DFT results

Compound & Space group & System & Method & Remark & Result & expt. \\
\hline
Nb2MoO8 & Cmm2 & - & DFT-r2SCAN & - & m$_{h}$* (harmonic average over directions) 2.255 m_e & - \\
RhCoInAl & F$\bar{4}$3m, cubic & - & vdW-DF3-opt1 & - & compression modulus 177 GPa & - \\
MgAg$_{2}$TeSe$_{4}$ & Imma, orthorhombic & ordering with Imma symmetry, 62% of pairs unlike & DFT-r2SCAN & - & formation energy per atom -0.38 eV/atom & - \\
Zn$_{4}$HgSeTe$_{4}$ & P1, triclinic & biaxial ε$_{∥}$ = +2.4%, (001) plane & r2SCAN0 & - & theoretical direct gap E$_{g}$,dir 2.248 eV & - \\
Li2UF8 & I4/mmm & - & DFT-HSE06 & - & theoretical electronic band gap 4.74 eV & - \\
Ag$_{3}$AsO$_{3}$ & R3c, rhombohedral & +1.5% biaxial (0001) strain at constant perpendicular cell length & TASK & - & theoretical direct gap E$_{g}$,dir 2.752 eV & - \\
Sc4CSeS2 & Cccm & - & DFT-HSE06 & - & electronic DOS in a window of about ±0.4 eV centered on the Fermi energy 0.303 states/eV per atom & - \\
LCO & P6_3/mmc, no. 194 & - & DFT-HSE06 & doubtful: it includes the strain energy of another functional's geometry & formation energy per atom -1.73 eV/atom & LiCoO2 (R-3m): formation enthalpy = -1.761 eV/atom (powder, 300 K) \\
Pb2Cd2SeTe3 & I4/mmm & - & DFT-r2SCAN & - & mean atomic volume 30.3 Å3/atom & - \\
orthorhombic ZnGeN$_{2}$ & Pna2$_{1}$, orthorhombic & ε_[100] = +2.25%, uniaxial & DFT-r2SCAN & - & average electron effective mass 0.19 m_e & - \\
LaAlTiO$_{5}$ & C2/c, monoclinic & - & DFT-r2SCAN & - & theoretical electronic band gap 3.90 eV & - \\
La$_{2}$Fe$_{2}$O$_{3}$S$_{2}$ & I4/mmm, tetragonal & ε_[110] = -2.4%, uniaxial & PET-OMat-S (machine-learned potential) & - & mean atomic volume 16.8 Å3/atom & - \\
Hg$_{2}$Ge$_{2}$PAs$_{3}$ & Pc, monoclinic & - & DFT-HSE06 & doubtful: it includes the strain energy of another functional's geometry & E − E(C2 order, 50% unlike pairs) 0.968 meV per atom & - \\
ScZrP$_{2}$ & R$\bar{3}$m, rhombohedral & - & MACE-MPA-0 (machine-learned potential) & - & elastic stiffness constant C$_{44}$ 102.3 GPa; isotropic Poisson ratio (VRH) 0.199; longitudinal wave velocity of the polycrystalline aggregate 6.982 km s⁻¹; aggregate shear-wave velocity V$_{S}$ 4.282 km s⁻¹; θ$_{D}$ from elastic constants 533.8 K & - \\
CH$_{8}$N$_{4}$O$_{4}$Te & P$\bar{1}$, triclinic & biaxial ε$_{∥}$ = -2%, (100) plane & rVV10 & - & mean atomic volume 9.4 Å3/atom & - \\
SiC$_{2}$N$_{4}$ & Pn$\bar{3}$m, cubic & - & B1WC & - & theoretical electronic band gap 5.60 eV & - \\